Simulation summary

Q: What does PET-OMat-S (machine-learned potential) give for an Al$_2$Cu$_3$Au(001) slab in I4$_1$/amd (5.7 Å film)?
A: The γ$_{surf}$ is 1.5 J/m2.

Task: estimate the PBEsol result for InRhU in P$\bar{6}$2m.
Answer: total magnetic moment per atom 0.6 μB per atom

Task: estimate the HISS result for Al$_4$In$_4$As$_5$PSb$_2$ in P1.
Answer: calculated electronic band gap 1.2 eV

Task: estimate the PET-MAD-S 1.6 (machine-learned potential) result for In4P3As in P3m1.
Answer: mean atomic volume 26 Å³ per atom

Task: estimate the SCAN+rVV10 result for Pt substituting for Ir (4-fold site) in La3Ir4P4 in Immm (1 in 12).
Answer: average DOS within approximately ±0.4 eV of the Fermi level 0.359 states/eV per atom

Q: What does PBEsol give for the (110) surface of triclinic CuWO4 in P-1 (3.4 Å film) (remark: not the ground state)?
A: The maximum local spin moment is 0.587 Bohr magnetons.

Task: estimate the optB88-vdW result for a (11-20) film of SnAuPdSb (about 8 Å thick, with In for the outermost Sn).
Answer: work function Φ 4.7 eV

Task: estimate the r2SCAN result for delafossite silver indium oxide in R$\bar{3}$m.
Answer: lattice parameter a 3.290 Å and c-axis length 18.96 Å
Measurements on it find a = 3.276, c = 18.875 Å (3-layer polytype, powder X-ray diffraction).

Q: What does HSE06 give for NiB4 in R-3m?
A: The average DOS within approximately ±0.4 eV of the Fermi level is 0.103 states/eV per atom.

Q: What does HSE06 give for Al$_3$V$_2$ in C2/m?
A: The bulk elastic modulus is 141 GPa.

Q: What does HSE06 give for the point defect Cd$_{Mg}$ in YLaMg in I4mm (1 in 9)?
A: The energy of substitution is -0.5 eV.

Q: What does HSE06 give for the neutral point defect Hf$_{Ti}$ in Ti$_2$HfSi$_2$ in P4/mbm (30-atom cell)?
A: The average DOS within approximately ±0.4 eV of the Fermi level is 0.521 states/eV per atom.

Task: estimate the HSE06@PBE result for an AlGa$_2$PAs$_2$(010) slab in Imm2 (5.9 Å film).
Answer: calculated electronic band gap 0.9 eV

Task: estimate the r2SCAN+D3(BJ)-ATM result for S substituting for Cl in Rb4AuI2Cl in P2/m (1 in 4).
Answer: energy of substitution 3.3 eV

Q: What does r2SCAN give for the (010) surface of Mg2Pt3Pd8 in P-1 (17.7 Å film)?
A: The work function Φ is 4.4 eV.

Task: estimate the rVV10 result for a sheet of HfVS2Se2 in Pm (2 layers).
Answer: average DOS within approximately ±0.2 eV of the Fermi level 0.438 states/eV per atom, spin polarisation of the electronic states near the Fermi level 82.11 % and maximum local spin moment 1.169 Bohr magnetons

Task: estimate the HSE06 result for As substituting for Sn (site 2 of 2) in SnSi3 in P3m1 (1 in 8).
Answer: average DOS within approximately ±0.4 eV of the Fermi level 0.139 states/eV per atom

Task: estimate the GAM result for the point defect O$_{N}$ (next to 1 Hf and 5 Ti) in ordered Hf$_{0.5}$Ti$_{2.5}$N$_2$ in P$\bar{1}$ (1 in 12).
Answer: average DOS within approximately ±0.4 eV of the Fermi level 0.565 states/eV per atom

Task: estimate the PBEsol result for In substituting for Tl in LuTlS2 in R-3m (1 in 7).
Answer: energy of substitution 0.3 eV

Task: estimate the r2SCAN result for Ni$_2$Co$_7$Fe in P3m1.
Answer: lattice parameter a 2.476 Å and c-axis length 20.28 Å

Task: estimate the MACE-MPA-0 (machine-learned potential) result for the neutral point defect V$_{Hf}$ (site 3 of 3) in NbTa$_3$Hf$_3$C$_7$ in P1 (28-atom cell, from the pure elements).
Answer: energy of formation 6.2 eV

Task: estimate the SOGGA result for Ga substituting for Zn in Ba2ZnTe2F2 in P-4m2 (1 in 4).
Answer: calculated largest spacing between adjacent energy levels near the Fermi level 0.796 eV and calculated energy gap between occupied and unoccupied states 0.000 eV

Task: estimate the PBEsol result for a Zn$_2$Fe(110) slab in Cmcm (10.2 Å film) (remark: doubtful).
Answer: spin polarisation of the electronic states near the Fermi level -0.55 %

Task: estimate the OFR2 result for the point defect Ag$_{Ni}$ in Ni$_4$Pt$_4$Co in I4/mmm (1 in 12).
Answer: average DOS within approximately ±0.4 eV of the Fermi level 1.256 states/eV per atom, spin polarisation of the electronic states near the Fermi level -52.37 %, total spin magnetic moment of the cell 18.8 Bohr magnetons and maximum local spin moment 1.972 Bohr magnetons